With PET-MAD-S 1.6 (machine-learned potential), we obtain for BiCsSeTe (space group Pmm2) a formation energy from the elements of -0.60 eV/atom. Calculations on pyrite-type osmium ditelluride with BLYP yield a formation energy from the elements of 0.14 eV/atom. Calculations on Th3P4-type hafnium(IV) nitride with PBEsol yield a formation energy from the elements of -1.73 eV/atom. Calculations on ordered PbS₀.₆Te₀.₄ (space group I4/mmm) with LDA yield a formation energy from the elements of -0.46 eV/atom. Calculations on strontium oxide (SrO) (space group P6₃/mmc) (started as P63/mmc) with PBEsol yield a formation energy from the elements of -2.75 eV/atom. Experiment gives SrO (Fm-3m) a formation enthalpy of -592 kJ/mol (298 K, Kubaschewski thermochemical tables). Calculations on TaZrGe₂ (space group R-3m) with PET-OMat-S (machine-learned potential) yield a formation energy from the elements of -0.35 eV/atom. With PBEsol, we obtain for MnCrAs₂ (space group Pnnm) a formation energy from the elements of -0.19 eV/atom. Calculations on ZnCaCd₂Mg₂Se₆ (space group Cm) with MACE-MPA-0+D3(BJ) (machine-learned potential) yield a formation energy from the elements of -1.00 eV/atom. With r2SCAN, we obtain for ordered Hf₀.₈Ti₀.₂Si (space group Immm) a formation energy from the elements of -0.56 eV/atom. With PW91, we obtain for PbGe9 (space group C2) (remark: doubtful: it includes the strain energy of another functional's geometry) a formation energy from the elements of 0.25 eV/atom. With rev-vdW-DF2, we obtain for TiMnPbO₄ (space group I4mm) a formation energy from the elements of -1.96 eV/atom. Calculations on CrWTaC (space group P3m1) with MACE-MPA-0 (machine-learned potential) yield a formation energy from the elements of 0.03 eV/atom. Calculations on Zn₆CdSe₃Te₄ (space group R3m) with LDA yield a formation energy from the elements of -0.48 eV/atom. Calculations on ZrHf2NbN4 (space group Cmmm) with PBEsol yield a formation energy from the elements of -1.74 eV/atom. Calculations on Bi4Se3Te3 (space group Pm) with PBE+D3(BJ) yield a formation energy from the elements of -0.27 eV/atom. With SevenNet-l3i5 (machine-learned potential), we obtain for CuK₂AsCl₆ (space group Fm-3m) a formation energy from the elements of -1.17 eV/atom.